Computed values

Fe4Ni2AlGa [P-4m2], 2 + 2 superlattice | TPSS | formation energy per atom: -0.26 eV per atom
L12 TiZn3 [Pm-3m] | PET-OMat-S (machine-learned potential) | mean atomic volume: 15.1 Å³/atom [experiment: volume = 15.20 Å³/atom (diffraction)]
HfFeZn2Ag2 [P-4m2], superlattice with a 2 + 2 repeat | MGGAC | magnetization M: 0.31 μB per atom
ZrTiCo4 [F-43m] | r2SCAN | calculated electronic band gap: 0.00 eV
Sr2Ca4SeTe5 [C2/m] | LC-ωPBE | calculated electronic band gap: 6.73 eV
IrCoGe [P4/nmm] | r2SCAN (remark: doubtful: the cells may be in different spin or electronic states, so their differences needn't come from the stated change) | D(E) averaged from about 0.4 eV below to about 0.4 eV above EF: 0.622 states/eV per atom
Zr2PdAuGa2 [P-3m1], superlattice with a 2 + 2 repeat | PBEsol+DMFT | max. long-lived d moment (PM state): 0.000 μ_B | largest instantaneous d-electron local moment: 0.824 μ_B | ratio of the quasiparticle effective mass to the band mass: 1.004
NbAs (niobium arsenide) [I4_1md] | r2SCAN | formation energy per atom: -0.80 eV per atom
Mg4RhNiAuAg [R3m], superlattice with a 1 + 1 repeat | PET-OMat-S (machine-learned potential) | formation energy per atom: -0.36 eV per atom
YLuGe2 [Pmma], 1 + 1 superlattice | r2SCAN | mean atomic volume: 21.9 Å³/atom
BaCaAu6Ga2 [P4mm], superlattice with a 1 + 1 repeat | PBEsol | mean atomic volume: 22.1 Å³/atom
YGaSiGe [P4/mmm], superlattice with a 1 + 1 repeat | PBEsol | formation energy per atom: -0.47 eV per atom
Cu3Sn [I4/mmm] | HSE06 | calculated electronic band gap: 0.00 eV [experiment: Cu3Sn (Cmcm): band gap = 0 eV (metallic, no gap)]
CoNi [P4/mmm], superlattice with a 3 + 3 repeat | PBEsol | mean atomic volume: 10.4 Å³/atom
Ba2Mg4Au2ZnCd [P4mm], 1 + 1 superlattice | LDA (remark: doubtful: it includes the strain energy of another functional's geometry) | formation energy per atom: -0.39 eV per atom
TaTiNb4Mo6 [Cmmm], superlattice with a 1 + 1 repeat | PET-OMat-S (machine-learned potential) | Hill-averaged shear modulus GH: 42.95 GPa | isotropic Young's modulus in the Voigt–Reuss–Hill (VRH) scheme: 120.4 GPa | Hill-averaged Poisson ratio: 0.402 | isotropic aggregate VP: 5.183 km s⁻¹ | polycrystalline shear wave velocity: 2.102 km s⁻¹ | θD from elastic constants: 277.0 K
CrHfCN [I-4m2], superlattice with a 1 + 1 repeat | SevenNet-l3i5 (machine-learned potential) | θD from elastic constants: 488.6 K
TiCo2P2 [P-3m1] | mBEEF (remark: doubtful: it includes the strain energy of another functional's geometry) | formation energy per atom: -0.77 eV per atom
UCo4Sn [F-43m] | PBEsol+SOC | D(E) averaged from about 0.4 eV below to about 0.4 eV above EF: 1.434 states/eV per atom
O1-lithium titanium disulfide | HSE06 | D(E) averaged from about 0.4 eV below to about 0.4 eV above EF: 0.377 states/eV per atom
CrTi2HfC2N2 [Cm], superlattice with a 2 + 2 repeat | WC | magnetization M: 0.25 μB per atom
SrMgNiPdSi2 [P2/c], superlattice with a 2 + 2 repeat | PBEsol | D(E) averaged from about 0.4 eV below to about 0.4 eV above EF: 0.453 states/eV per atom
tetragonal diplatinum silicide | HSE06 | D(E) averaged from about 0.4 eV below to about 0.4 eV above EF: 0.212 states/eV per atom
YLuBiO2 [Cmme], superlattice with a 2 + 2 repeat | PBEsol | formation energy per atom: -2.75 eV per atom